Calculations on Sb₂SrZn₂ (space group P4/nmm, no. 129) with r²SCAN+rVV10 yield a volume of 25.1 Å^3/atom. Experimentally, Sb2SrZn2 (P-3m1) has a volume of 27.06 Å³/atom (diffraction). With r2SCAN, we obtain for N₃Y₂Zr (space group P-3m1, no. 164) a volume of 13.6 Å^3/atom. Calculations on Bi₂Ge₂Mg₇ (space group P-4m2, no. 115) with HSE06 yield a formation enthalpy of -0.30 eV per atom. With r²SCAN's bands fitted to HSE06's (with spin-orbit coupling), we obtain for Cd₂O₈Sn₃ (space group C2/m, no. 12) (temperature: 900, bands: hse06, carriers: electrons, doping: 19) an electronic band gap used (HSE06 hybrid functional, spin-orbit effects included) of 2.91 eV.